With r2SCAN+D3(BJ), we obtain for ErISe (Pmmn) (+1% (001) biaxial strain) (remark: not the ground state) a maximum local spin moment of 2.849 μ_B.
With AM05, we obtain for Cu2Mn2NiO6 (R3) a maximum local spin moment of 2.620 μ_B.
With r2SCAN, we obtain for Ca3NiTiO6 (R-3c) (on the lattice of Ca3NiMnO6) a maximum local spin moment of 1.602 μ_B.
With HSE06, we obtain for BiCa2O6Os (R-3) a maximum local spin moment of 2.245 μ_B and a median energy of optical transitions of 6.694 eV.
Calculations on K2FeFCl4 (P4/mmm) with rSCAN (remark: not the ground state) yield a maximum local spin moment of 4.065 μ_B.
Calculations on PbVO2H (P4/mmm) with rSCAN yield a maximum local spin moment of 1.696 μ_B.
Calculations on Co2Ga2Se5 (P-3m1) (at the lattice parameters of Mn2Ga2Se5) with HSEsol yield a maximum local spin moment of 1.452 μ_B.
With HSE06, we obtain for GaMg2NiO6 (R3) (+1% (0001) biaxial strain) a maximum local spin moment of 0.314 μ_B.
With LDA, we obtain for Al4Co2Ir3 (Pmmm) (spiral magnetic structure, 120° turn angle) a maximum local spin moment of 1.582 μ_B.
Calculations on Cl6FeTl (R-3) (parallel (FM) spin order) with BLYP yield a maximum local spin moment of 3.744 μ_B.
Measurements on CrVO4 (CrVO4 type, Cmcm) find an ordered moment of 2.1 μB (for Cr, neutron diffraction). With EV93, we obtain for alpha-MnMoO4-type CrVO4 (C2/m) a maximum local spin moment of 2.734 μ_B.
Calculations on CrNi4Y (F-43m) with r2SCAN (remark: doubtful) yield a maximum local spin moment of 3.804 μ_B.
In the lab, unstrained H2MnO2 (P-3m1) shows an ordered moment of 4.95 μB (for Mn, at a low temperature). Calculations on H2MnO2 (C2/m) ((001) plane strained biaxially by -3%, remaining dimensions unchanged) with rev-vdW-DF2 yield a maximum local spin moment of 4.445 μ_B, an E_strain of 9.999 meV atom⁻¹ and an average in-plane stress (tensile positive) of -5.767 GPa.
With AM05, we obtain for MnReIr8 (P4/m) (spins up-up-down) a maximum local spin moment of 2.395 μ_B.
With mTASK, we obtain for HfMnO9Sr3Ti (P3m1) (at the lattice parameters of Ba3HfTiMnO9) a maximum local spin moment of 3.249 μ_B.
With EV93, we obtain for CmO2 (Fm-3m) (-1.5% (111) biaxial strain) a maximum local spin moment of 6.281 μ_B.
With B3PW91, we obtain for BrGdS (P4/nmm) a maximum local spin moment of 6.857 μ_B.
Measurements on MnSe2 (pyrite, Pa-3) find an ordered moment of 5 μB (for Mn). With HSE06, we obtain for MnSe2 (manganese diselenide) (P-3m1) (parallel (FM) spin order) a maximum local spin moment of 3.715 μ_B.
Calculations on CrRbSe4Sn (P1) (P1 chemical order, 56% hetero-pairs) with PBEsol yield a maximum local spin moment of 2.720 μ_B and a relative energy vs. Pm ordering of -4.696 meV atom⁻¹.
Calculations on CaCePd2As2 (Pmma) with PBEsol yield a maximum local spin moment of 0.153 μ_B and a relative energy vs. P-3m1 ordering of 20.42 meV atom⁻¹.
With optB88-vdW, we obtain for MnO4Ti (P21/c) a maximum local spin moment of 2.543 μ_B.
Calculations on AuCl3Co (Cmc21) (at the lattice parameters of AgCoCl3) with HSE06+D3(BJ) yield a maximum local spin moment of 2.641 μ_B.
Calculations on Fe2HfO (Cmmm) (spiral magnetic structure, 120° turn angle) with AM05 yield a maximum local spin moment of 2.443 μ_B and a ΔE vs. the FM-start solution of 13.95 meV per Fe atom.
Calculations on Cr2OSeBr2 (Pmmn) (at 1 GPa) with HISS yield a maximum local spin moment of 2.938 μ_B.